Computed values

Formula  Symmetry  Case  experiment  Method  Result
Fe11Si5  Pm-3m  -  -  DFT (PBEsol)  density of states N(E) averaged over approximately EF ± 0.4 eV 0.778 states/eV per atom; largest on-site spin moment 2.565 μ_B
Hg16TaZr15  I4/mmm  -  -  hybrid DFT (HSE06)  density of states N(E) averaged over approximately EF ± 0.4 eV 0.746 states/eV per atom
Cu10HfY  Pmmm  neutral copper vacancy (site 1 of 5), supercell of 24 atoms  -  DFT (PBEsol)  density of states N(E) averaged over approximately EF ± 0.4 eV 0.578 states/eV per atom
Zn4Au3RhLa2  P-4m2  neutral antisite rhodium on the gold sublattice (5-fold site), supercell of 30 atoms  -  HSE03  density of states N(E) averaged over approximately EF ± 0.4 eV 0.500 states/eV per atom
rock-salt ScS  Fm-3m  Zn substituting for Sc, 12.5% Zn  -  hybrid DFT (HSE06)  density of states N(E) averaged over approximately EF ± 0.4 eV 0.497 states/eV per atom
Cu3Zr  C2/m  neutral antisite copper on the zirconium sublattice (20-fold site), supercell of 36 atoms  -  DFT (PBEsol)  density of states N(E) averaged over approximately EF ± 0.4 eV 0.806 states/eV per atom
TaMoSi  Pnma  -  -  AM05  density of states N(E) averaged over approximately EF ± 0.4 eV 0.660 states/eV per atom
V2MgO4  I4_1/amd  -  ordered moment = 0.7 μB (for V, neutron diffraction)  DFT (LDA)  density of states N(E) averaged over approximately EF ± 0.4 eV 0.688 states/eV per atom; largest on-site spin moment 1.534 μ_B
Pt2NiCu2Al7  Cm  -  -  HSE12s  density of states N(E) averaged over approximately EF ± 0.4 eV 0.335 states/eV per atom
NiPdMg2  P4/mmm  tin substitutional on magnesium, 1 out of 16  -  optB86b-vdW  density of states N(E) averaged over approximately EF ± 0.4 eV 0.409 states/eV per atom
AlZnCuNi  P4mm  -  -  DFT (PBEsol)  density of states N(E) averaged over approximately EF ± 0.4 eV 0.350 states/eV per atom
Cu2Ag3  R-3m  platinum substitutional on silver (next to 12 Ag), 1 out of 21  -  r2SCAN+rVV10+SOC  density of states N(E) averaged over approximately EF ± 0.4 eV 0.273 states/eV per atom